{"formula": "Cd3Zn2Se4Te", "sg": "R3m", "xc": "optB88-vdW", "cell volume per atom [Å3/atom]": 28.7}
{"formula": "urea (CH4N2O)", "sg": "P-42_1m", "case": "pressurized to 2 GPa", "xc": "rVV10", "computed E_gap [eV]": 4.80, "observed": "CH4N2O (P-421m) at ambient pressure: optical gap 6.18 eV (optical data)"}
{"formula": "Na3SbTe4", "sg": "I-43m", "xc": "PBEsol", "D_calc [g cm⁻³]": 4.727, "⟨d_NN⟩ [angstrom]": 2.943, "unit-cell parameter a [angstrom]": 7.898, "d_avg (Te site to first-shell neighbours) [angstrom]": 2.754}
{"formula": "CCl3F3Si", "sg": "C2/m", "case": "[100] axis strained uniaxially by +2.4%", "xc": "r2SCAN+D3(BJ)", "effective mass of electrons [m_e]": 2.10}
{"formula": "RbFeI3", "sg": "P6_3/mmc", "case": "↑↑ spin arrangement", "xc": "MS1", "magnetic moment [Bohr magnetons per atom]": 0.80}
{"formula": "sodium trichlorostannate", "sg": "Pm", "case": "with the lattice vectors of CuSnCl3", "xc": "RS-DDH", "computed E_gap [eV]": 4.87}
{"formula": "Y4LuP5", "sg": "I4/m", "xc": "LDA", "N(E) within ~0.2 eV of E_F [states/eV per atom]": 0.116}
{"formula": "BaLaPd2P2", "sg": "P-3m1", "case": "-3.6% biaxial strain in the (0001) plane", "xc": "vdW-DF-cx", "N(E) within ~0.2 eV of E_F [states/eV per atom]": 0.295}